When monoclinic ordered Ge0.25Si0.75O2 [C2] (-0.5% equibiaxial strain in (001)) is calculated with PBE, the calculated min. direct gap is 4.670 eV.
In experiments on unstrained RbBr (Fm-3m), the band gap is 7.2 eV. When RbBr [Pm-3m] (+4.5% shear strain between [001] and [110]) is calculated with GW (G₀W₀@PBE), the calculated min. direct gap is 7.042 eV.
When trigonal gallium aluminum arsenide (Ga5AlAs6) [P3m1] is calculated with HSE06+D3(BJ), the calculated min. direct gap is 1.421 eV.
When monoclinic WMo3S4Se4 [Pm] is calculated with HSE06@PBE, the calculated min. direct gap is 1.613 eV.
We ran r²SCAN+D3(BJ) on trigonal ordered In0.5Ga0.5Se [P3m1] and found that its calculated min. direct gap is 0.946 eV.
Experiment gives unstrained CsCl (Pm-3m) a band gap of 8.3 eV. When rock-salt CsCl [Fm-3m] (-1% equibiaxial strain in (001)) is calculated with GW (G₀W₀@PBE), the calculated min. direct gap is 7.660 eV.
When monoclinic ordered Zr0.5Ti0.5I4 [C2] is calculated with HSE06, the calculated min. direct gap is 1.959 eV.
We ran optB88-vdW on trigonal InGaAsSb [P3m1] (+4.5% shear deformation between [0001] and [1-100]) (remark: doubtful: the gap is so narrow that the bands may be crossed or inverted) and found that its calculated min. direct gap is 0.060 eV.
We ran r²SCAN on monoclinic Zn2SnGeO6 [C2/m] and found that its calculated min. direct gap is 2.178 eV.
When tetragonal Zn3SiO5 [P4/nmm] (-1% equibiaxial strain in (001)) is calculated with PBE0@PBE, the calculated min. direct gap is 4.253 eV.
When trigonal ordered In0.25Ga0.75S [P3m1] (+1% equibiaxial strain in (0001)) is calculated with rev-vdW-DF2, the calculated min. direct gap is 0.951 eV.
When monoclinic GeSi2O6 [C2] (-1% equibiaxial strain in (001)) is calculated with HSE06, the calculated min. direct gap is 6.998 eV.
We ran PBE0 on trigonal In3AlB2N6 [P31m] and found that its calculated min. direct gap is 2.788 eV.
We ran mBJ on orthorhombic strontium lead hafnium oxide (SrPbHf2O6) [Pmm2] and found that its calculated min. direct gap is 4.422 eV.
In the lab, WSeS (alloy, P63/mmc) shows an optical gap of 1.77 eV (1 layer, micro-photoluminescence peak). When monoclinic WSeS [Cm] (+2% biaxial strain in (001), no Poisson relaxation) is calculated with GFN1-xTB (tight binding), the calculated min. direct gap is 1.373 eV.
In the lab, unstrained RbCl (NaCl type, Fm-3m) shows a band gap of 8.2 eV. We ran HSE06@PBE on RbCl [Fm-3m] (on the lattice of KCl) and found that its calculated min. direct gap is 6.743 eV.
When unstrained Cu2O (Pn-3m) is measured, the band gap is 2.2 eV (direct). When cubic copper oxide (Cu2O) [Pn-3m] ([111] axis strained uniaxially by +1%) is calculated with PBEsol, the calculated min. direct gap is 0.536 eV.
When hexagonal CsBa2PCl2 [P-6m2] is calculated with PBE0, the calculated min. direct gap is 2.733 eV.
We ran HSE06@PBE on Bi2YLuO6 [P3m1] and found that its calculated min. direct gap is 3.348 eV.
Experiment gives MgGeN2 (Pna21) a band gap of 4.28 eV (film, optical transmittance). We ran GW (G₀W₀@PBE) on trigonal MgGeN2 [P3m1] (under 6 GPa pressure) and found that its calculated min. direct gap is 1.643 eV.
We ran r²SCAN on rhombohedral ordered Sc0.5In0.5N [R-3m] and found that its calculated min. direct gap is 2.984 eV.
When tetragonal PbTiO3 [P4mm] is calculated with revPBE+U, the calculated min. direct gap is 2.922 eV.
We ran HSE06@PBE on LiBiO2 [R-3m] and found that its calculated min. direct gap is 2.483 eV.
We ran RPBE on ScTaO4 [P-4m2] (on the lattice of YTaO4) and found that its calculated min. direct gap is 2.702 eV.